Computed values

- orthorhombic-I HfO2 (Pbca), +0.8% biaxial strain in the (100) plane: HSE06@PBE calculated bandgap 5.84 eV [observed: unstrained HfO2 (phase not stated): band gap 5.8 eV (approximate value)]
- O8SiWY2 (I-4, #82), +1.5% uniaxial strain along [001], other dimensions held: HSE06@PBE calculated bandgap 4.70 eV
- ordered Sn0.125Si0.875 (P-43m, #215): LDA (remark: doubtful: the gap is so narrow that the bands may be crossed or inverted) calculated bandgap 0.10 eV
- ordered Mg0.5Zn0.5O (Cm, #8), +2% uniaxial strain along [100]: HSE06@PBE calculated bandgap 3.58 eV [observed: Mg0.5Zn0.5O (alloy): band gap 4.5 eV (film)]
- Ga2InO6Sc (R3, #146): r²SCAN calculated bandgap 3.51 eV
- FeSi-type OsSi (P213), +1% biaxial strain in the (111) plane: GW (G₀W₀@PBE) calculated bandgap 0.82 eV [observed: unstrained OsSi (cubic FeSi type, P213): band gap 0.34 eV (300 K)]
- Bi2Cl8S2Zn3 (C2/m, #12), -1.5% biaxial strain in the (001) plane, other dimensions held: optB88-vdW calculated bandgap 2.54 eV
- Ga3N4Y (Pc, #7): PBE calculated bandgap 1.72 eV
- C4Hf4PtSn (P3m1, #156), on the lattice of PtTa4C4Sn: PBE calculated bandgap 0.00 eV
- O2PbZn (P4mm, #99), +1% uniaxial strain along [100]: HSE06@PBE calculated bandgap 2.78 eV
- ordered CuIn0.5Al0.5O2 (P-3m1, #164): r²SCAN calculated bandgap 1.00 eV
- CaSnPbCl6 (P312), +2.4% biaxial strain in the (0001) plane: HSE06@PBE calculated bandgap 3.62 eV
- NiPTi4 (P4/mcc, #124), -1.5% biaxial strain in the (100) plane: revPBE calculated bandgap 0.00 eV
- InS, sheet, -0.75% uniaxial strain in its plane, at right angles to a shortest lattice vector: PBE calculated bandgap 1.72 eV
- Br2Cr (P-3m1, #164), at 3 GPa: PBE calculated bandgap 0.00 eV
- ordered In0.5Al0.5P (P-4m2, #115): PBE calculated bandgap 1.58 eV [observed: In0.5Al0.5P (zincblende random alloy, F-43m): smallest direct gap 2.6 eV (film, low-temperature optical absorption)]
- cubic BaO3Ti, +3% uniaxial strain along [111], other dimensions held: PBEsol calculated bandgap 1.68 eV [observed: unstrained BaO3Ti (Pm-3m): band gap 3.41 eV (thermal gap from high-temperature equilibrium conductivity (above 600 C), conductivity minimum vs PO2)]
- Bi2GaO6Sc (R3, #146), -0.5% uniaxial strain along [0001]: GLLB-SC calculated bandgap 5.19 eV
- Ga2InN3 (P3m1, #156), +2.4% uniaxial strain along [1-100]: PBEsol calculated bandgap 0.34 eV
- AgCl2Na (P4/mmm, #123): HSE06@PBE calculated bandgap 2.79 eV
- InAl5Sb6 (Pmm2): PBEsol calculated bandgap 0.97 eV
- Li6O2ClBr (P4/mmm), +2% biaxial strain in the (001) plane, other dimensions held: HSE06@PBE calculated bandgap 6.08 eV
- O4SiTi (Cmmm, #65), +1.5% biaxial strain in the (001) plane: B3LYP calculated bandgap 2.98 eV
- ordered Mg0.25Zn0.75O (R3m, #160): PBEsol calculated bandgap 0.99 eV [observed: Mg0.25Zn0.75O (alloy, P63mc): band gap 3.83 eV (film, optical absorption)]
- HfSSe (P3m1), +0.75% uniaxial strain along [1-100]: GLLB-SC calculated bandgap 1.30 eV
- BaSr2Cl6 (P-6), -4.5% biaxial strain in the (0001) plane, other dimensions held: HSE06@PBE calculated bandgap 6.04 eV
- cubic HfO3Sr (Pm-3m, #221): GW (G₀W₀@PBEsol) calculated bandgap 5.50 eV [observed: band gap 6.1 eV (cubic perovskite)]
- Cu3NbTi (I4mm, #107), +1.5% biaxial strain in the (001) plane: PBEsol calculated bandgap 0.00 eV
- O6Si2Sn (C222, #21), at 7.5 GPa: PBE0@PBE calculated bandgap 5.87 eV
- N2SiZn (P3m1, #156), at 3 GPa: PBE+D3(BJ) calculated bandgap 0.96 eV
- wurtzite SeZn: GW (G₀W₀@PBE) calculated bandgap 2.65 eV [observed: band gap 2.8 eV (wurtzite, 0 K, direct)]
- SSeTi (P-3m1, #164): HSE06 calculated bandgap 0.00 eV